AlIn4P5 (R3m) / DFT (r2SCAN) (remark: doubtful: it includes the strain energy of another functional's geometry) / ΔHf -0.4 eV atom⁻¹
cesium iodide, thin (001)-oriented layer, about 8 Å thick / DFT (r2SCAN) / CBM depth below vacuum 1.0 eV
1T-tin diselenide (P-3m1), nanosheet, 5 layers / PBE+D3(BJ) / calculated minimum direct energy gap 0.834 eV; vs measured: bulk SnSe2 (P-3m1): smallest direct gap = 1.62 eV (optical measurement)
rock-salt BaSe (Fm-3m), (110) surface, 13.9 Å film / DFT-PBE / VBM depth below vacuum 3.9 eV; vs measured: BaSe (cubic, Fm-3m): ionisation energy = 4.7 eV (298 K, photoelectric threshold)